Simulation summary

Sb substituting for Si at the coincidence interface of tetragonal MoSi2(110) with β-Si3N4(0001), Γ = 1/0.53 atoms/nm², 3:1 interface supercell, twisted by 29.9°, Si₃N₄ lattice strained 3.1% and 2.8% | r2SCAN (remark: not checked against measurements; an idealized interface, with no sites tried inside the Si3N4) | segregation energy from a substitutional site in bulk MoSi2 (negative if bound) (most stable site) -1.51 eV
hydroxyl-covered α-Al₂O₃(0001) surface bearing 15.3 bridging OH groups nm⁻², reaction O-H* + O-Hf(NEtMe)3* → (O)2Hf(NEtMe)2* + HNEtMe (later ligand exchange; following O-H* + Hf(NEtMe)4 → O-Hf(NEtMe)3* + HNEtMe; the grafted Hf is bonded to one O and two OH of the surface), A = 1.37 nm² per surface cell | r2SCAN+rVV10 | zero-point correction to the activation barrier -0.10 eV | zero-point correction to the reaction energy (to the separated products) 0.03 eV
cubic barium metastannate | HSE06 on r2SCAN+rVV10 geometries | calculated band gap 2.63 eV; vs observed: band gap 3.17 eV (cubic perovskite, single crystal, 5 K, optical absorption)
MeSH adsorbed on bare θ-TaN(0001), ending in Ta, adsorbed as the whole molecule, 1.12 per square nanometre | RPBE (remark: the surface is metastable, as it has a lower form; at best metastable, as a reacted form is lower in r2SCAN+rVV10) | shortest bond from adsorbate S to surface Ta 2.50 Å
alpha-trisilicon tetranitride, Ti-for-Si substitution (Ti_Si), Wyckoff 6c, CN = 4 (N), d_avg = 1.74 Å | HSE06 (remark: this charge state isn't settled) | distance from the Ti atom to its nearest neighbour, N (charge 0) 1.87 Å | displacement of the Ti atom from the lattice site (charge 0) 0.09 Å | distance from the Ti atom to its nearest neighbour, N (charge -1) 1.91 Å | displacement of the Ti atom from the lattice site (charge -1) 0.15 Å | distance from the Ti atom to its nearest neighbour, N (charge -2) 1.97 Å | displacement of the Ti atom from the lattice site (charge -2) 0.30 Å
N segregated at the Σ9 (114)[11̄0] symmetric tilt grain boundary in fcc Ir, most stable interstitial site, solute coverage of 1 atom per 1.25 nm² | r2SCAN (remark: this method missed its lab check) | segregation energy from an interstitial site in bulk Ir (negative if bound) -1.55 eV
Al(CH3CH(CH2)CH3)2F adsorbed on Al/Co-terminated CoAl(110) | rev-vdW-DF2 (remark: some starts fell apart, so it may be short-lived) | zero-point energy change on adsorption -0.09 eV | net Bader charge on the adsorbate -0.24 e | work function change on adsorption (one adsorbate per 1.6 nm²) -0.29 eV | highest harmonic wavenumber of the adsorbate 3031 cm-1
amorphous In-Ga-Zn oxide (In:Ga:Zn = 1:3:6), O atom (neighbours Zn at 1.91 Å (which has 3 O), Zn at 1.95 Å (4 O), Zn at 1.98 Å (4 O), Zn at 2.02 Å (4 O); H at 2.30 Å; 2.3 Å from the defect) at interstitial H (charge 0; as H on metal; nearest metals Zn at 1.8 Å, Zn at 1.8 Å, Ga at 2.4 Å, Ga at 2.7 Å and Zn at 3.0 Å) | r2SCAN (remark: a learned potential made the glass; the structure isn't a minimum in HSE06; this form is never the stable one in HSE06) | net s spin on the atom (in its PAW sphere) 0.005 electrons | net p spin on the atom (in its PAW sphere) 0.145 electrons
adsorbate-free NiO(100), etch step ClF3(g) → ClF2 (on 2 Ni) + F (on 1 Ni) (ClF3 breaking its Cl-F bond), surface area of 1.38 nm² per cell | r2SCAN+rVV10 (remark: not checked against measurements; no Hubbard U) | reaction energy (from the separated reactants to the product) -3.61 eV
La/F co-substituted rutile TiO₂ (1 Ti-site La and 1 O-site F per 16 f.u.), lowest-energy configuration found, relaxed to zero stress, space group Cm, parent rutile axes with a ≤ b | LDA (remark: the same calculation in PBEsol on the r2SCAN+rVV10 structure missed its lab check; the rutile cell is partly reconstructed; the rutile cell can't hold a distortion that may lower it) | optical permittivity along a 6.79 | optical permittivity along b 6.88 | optical permittivity along c 7.90
gaseous PhEt⁺, doublet, cation of: ethylbenzene | ωB97X-D3(BJ) | Hirshfeld charge on the CH3 group 0.09 e | Hirshfeld charge on the CH2 group 0.14 e | Hirshfeld charge on the C atom that bears no H 0.12 e | least positive Hirshfeld charge on one CH group 0.10 e | most positive Hirshfeld charge on one CH group 0.20 e | Hirshfeld spin population on the CH3 group 0.01
α-cristobalite SiO2(101) with 4.9 single silanols per nm², Hf atom (in C7H12HfNS; bonded to N, 5 C and S, and to O of the surface) of the adsorbed product of the step O-Hf(C5H5)(NMe2)2* + H2S → O-Hf(C5H5)(NMe2)(SH)* + HNMe2 (earlier: HfCp(NMe2)3 binds at O-H and loses NMe2 as HNMe2), coverage 0.61 per nm² | r2SCAN+rVV10 (remark: the product may have lower forms) | bond length Hf-N 2.02 Å | shortest bond length Hf-C 2.46 Å | longest bond length Hf-C 2.55 Å | bond length Hf-S 2.47 Å | bond length Hf-O (to the surface) 1.95 Å | height above the adsorbate-free surface's top heavy atom 1.6 Å